NaLi2PO4 (Pnma): calculated and measured properties

Volume. Calculations give 10.45 Å³/atom with r2SCAN meta-GGA. In the lab it is 10.57 Å³/atom (diffraction).

Density. Calculations give 2.62 g/cm³ with r2SCAN meta-GGA. In the lab it is 2.58 g/cm³ (nalipoite, single crystal).